cubic MgInBi (No. 216) / PET-OMAD-S (machine-learned potential) (remark: without LO-TO splitting) / highest zone-center phonon 193 cm⁻¹
Rb2NaCrF6 (Fm-3m), (110) surface, 11.9 Å film / hybrid DFT (HSE06) / largest spin moment on one atom 2.582 μB
4H-Ag (P63/mmc) / DFT-LDA / density of states within about 0.4 eV of the Fermi level 0.264 states/eV per atom
orthorhombic ordered Hf0.75Ti0.25C (No. 47) / LAK / density of states within about 0.4 eV of the Fermi level 0.118 states/eV per atom
monoclinic Co4NiPt4Cu (No. 8) / DFT (PBEsol) / density of states within about 0.4 eV of the Fermi level 1.082 states/eV per atom / spin polarisation near the Fermi level -53.99 % / largest spin moment on one atom 1.916 μB / energy of mixing from Co4Ni5Cu and Co4Pt5Cu in the Cm structure -12.63 meV/atom
MgYCu (C2/m), Sn substituting for Mg, 1 in 12 / DFT (r2SCAN) / lattice constant a 10.34 Å / lattice constant b 3.992 Å / lattice constant c 7.508 Å / mean distance from the doped site to its 11 nearest neighbours 3.146 Å / change in volume per atom -0.363 %
tetragonal ScZrBi (No. 129), (001) surface plane, 7.9 Å thick / DFT (r2SCAN) / work function 2.81 eV
hexagonal SrTa4O11 (No. 182), chromium-for-tantalum substitution (Cr_Ta) (site 1 of 2), 1-in-8 replacement / DFT (PBEsol) / net spin moment of the cell 1 μB / largest spin moment on one atom 0.914 μB
hexagonal SrAuAg (No. 187), (11-20) surface plane, 4.7 Å thick / hybrid DFT (HSE06) (remark: doubtful: it includes the strain energy of another functional's geometry) / surface energy 0.73 J/m²
BSe (Fmm2), sheet, 1 layer / v2-sregTM / hole mass (harmonic mean over directions) 0.222 m_e
monoclinic LiAuP2 (No. 12), (010) surface plane, 4.8 Å thick / hybrid DFT (HSE06) / theoretical band gap 1.90 eV
Au3InGaSb (P21/m), (100) surface, 7.7 Å film / DFT (PBEsol) (remark: doubtful) / density of states within about 0.2 eV of the Fermi level 0.462 states/eV per atom
tetragonal Ba8AgAs5 (No. 82), germanium-for-arsenic substitution (Ge_As) (site 1 of 2), 20% Ge doping / WC / net spin moment of the cell 1 μB
zinc-blende GaN, bromine-for-nitrogen substitution (Br_N), 1-in-16 replacement / WC (remark: doubtful: the moment doesn't fit the electron count, so bands are partly filled on this k-mesh) / net spin moment of the cell 0.518 μB / largest spin moment on one atom 0.016 μB
hexagonal Sc3NiAl5 (No. 189), (10-10) surface plane, 5.8 Å thick / DFT-LDA / density of states within about 0.2 eV of the Fermi level 1.045 states/eV per atom
MgTa2O6 (P42/mnm), Ge substituting for Ta, 1 in 8 / DFT (r2SCAN) / theoretical widest gap near the Fermi level 3.569 eV / theoretical gap between filled and empty levels 0.000 eV; vs measured: MgTa2O6 (P42/mnm): optical gap = 4.28 eV (at an unstated temperature, from the absorption edge in transmission, on a single crystal)
In3Al2As4Sb (Imm2), (010) surface, 8.5 Å film / HSEsol+SOC / theoretical smallest direct gap 1.339 eV
LaNiCu2 (P-1) / r2SCAN+rVV10 / formation energy -0.18 eV per atom
rhombohedral Au2InSn (No. 160), (11-20) surface plane, 4.0 Å thick / DFT (r2SCAN) (remark: doubtful: it includes the strain energy of another functional's geometry) / surface energy 0.60 J/m²
K2HOBr (P21/m), (010) surface, 6.3 Å film / HISS / ionization energy 6.20 eV
monoclinic MnZnF4 (No. 14), (010) surface plane, 4.8 Å thick / MACE-MPA-0 (machine-learned potential) (remark: not the ground state) / surface energy 0.46 J/m²
tetragonal Rh2NiAl3 (No. 123), (101) surface plane, 11.2 Å thick / hybrid DFT (HSE06) / theoretical band gap 0.00 eV
hexagonal LaAuGe (No. 187), (11-20) surface plane, 6.6 Å thick / PET-MAD-S 1.6 (machine-learned potential) / surface energy 1.20 J/m²
monoclinic Ag2HgGeSe2Te2 (No. 5), zinc-for-silver substitution (Zn_Ag), 1-in-8 replacement / N12 / theoretical gap between filled and empty levels 0.000 eV